First-principles data

crystal  symmetry  system  functional  result  experimental value
tetragonal Al₁₇Fe₄Yb₅Si₆  P4/mmm  -  r²SCAN  DOS at EF with SOC 0.53 per eV per atom  -
GdRe4Si2  Pnnm  155Gd Mössbauer spectrum  r²SCAN  isomer shift δ at the Gd site referred to a source embedded in SmPd₃ 0.50 mm/s; e²qQ for Gd -2.19 mm/s; principal component of the electric field gradient at the gadolinium site -4.97 ×10²¹ V/m²; Gd quadrupolar asymmetry parameter ηQ 0.96  -
orthorhombic yttrium molybdate  Pbcn  -  r²SCAN  average volume per atom 20.9 Å3/atom  Y2Mo3O12 (P-421m): volume 16.54 Å³/atom (293 K, diffraction)
rhombohedral Ba₃Te₂O₉  R3̄c  -  r2SCAN shifted to the HSE06 gap  real part of the refractive index at 589 nm with the electric field perpendicular to c 1.92; n (E ∥ c, λ = 589 nm) 1.90  -
BaAg9Zn3  C2/m  -  r²SCAN  G 21.6 GPa; Young's modulus (Y) 59.2 GPa; transverse contraction ratio 0.37; D_calc 8.87 g/cm^3; bulk modulus 76.0 GPa; universal anisotropy index (5G_V/GR + KV/KR − 6) 0.71  -
rhombohedral SrBaF₄  R3̄m  -  r²SCAN  mn* parallel to the (001) plane 0.52 mₑ; electron mass parallel to the c-axis 0.53 mₑ  -
triclinic Ca₂Se₃O₈  P1̄  -  r2SCAN shifted to the HSE06 gap  refractive index extrapolated to infinite wavelength 1.83; electronic dielectric constant 3.34; n at 589 nm 1.86; optical anisotropy Δn in the long-wavelength limit 0.138; birefringence at a wavelength of 589 nm 0.154; Abbe no. 35  -
orthorhombic AlIn₂Pd₃Zr₃  Amm2  -  r²SCAN  bare intraband plasma frequency ħω_p 2.57 eV; minimum unscreened ħω_p over polarizations 0.94 eV; lowest plasmon energy ħω_pl 13.71 eV; absorptance averaged over the solar spectrum in the opaque limit 44 %; fraction of daylight transmitted by a 10-nm-thick film 19 %; energy width ΔE of the hyperbolic window 0.22 eV  -